We ran rev-vdW-DF2 on YTeI [Pmmn] and found that its calculated band gap is 1.2 eV. We ran evGW0@r2SCAN on ordered Zn$_{0.5}$Cd$_{0.5}$O [I$\bar{4}$2d] (at 12 GPa) and found that its calculated band gap is 1.4 eV. When Fe4 Pd1 V1 [F$\bar{4}$3m] (on the lattice of NbFe4Pd) is calculated with PBEsol+DMFT, the calculated band gap is 0.0 eV. We ran rev-vdW-DF2 on TlSbTeO6 [P312] (+1% biaxial strain in the (0001) plane) and found that its calculated band gap is 1.6 eV. When ordered Hf$_{0.5}$Zr$_{0.5}$RuSb [P$\bar{4}$m2] (+2.4% uniaxial strain along [110], other dimensions held) is calculated with HSE06 hybrid DFT, the calculated band gap is 0.0 eV. We ran DFT (PBEsol) on O1 Ta1 [P4/nmm] and found that its calculated band gap is 0.0 eV. When K2InH5 [P4/mmm] is calculated with DD-RSH-CAM, the calculated band gap is 3.5 eV. We ran GW (G₀W₀@HSE06) on CdCl3 [C2] and found that its calculated band gap is 6.2 eV. When H2 Pd1 Zr2 [I4/mmm] is calculated with r2SCAN meta-GGA, the calculated band gap is 0.0 eV. When P1 Ru2 Zn1 [P4/mmm] is calculated with HISS, the calculated band gap is 0.0 eV. We ran rVV10+SOC on WMo2S5Te [P3m1] and found that its calculated band gap is 0.0 eV. When ordered CdAs$_{0.75}$P$_{1.25}$ [P2] is calculated with r2SCANh, the calculated band gap is 1.4 eV. We ran r2SCAN meta-GGA on As1 Ga1 Na1 [C2/m] (at 3 GPa) and found that its calculated band gap is 0.6 eV. When Al1 N3 Sc2 [Immm] is calculated with SCAN0, the calculated band gap is 2.5 eV. We ran DFT-LDA on S2 Zr1 [P6$_3$mc] (-4.5% biaxial strain in the (0001) plane) and found that its calculated band gap is 0.4 eV. As measured, unstrained S2 Zr1 (1T, P-3m1) has a band gap of 1.7 eV. We ran HLE16 on ordered GeS$_{0.5}$Se$_{0.25}$Te$_{0.25}$ [Cm] (at 0.5 GPa) and found that its calculated band gap is 0.7 eV.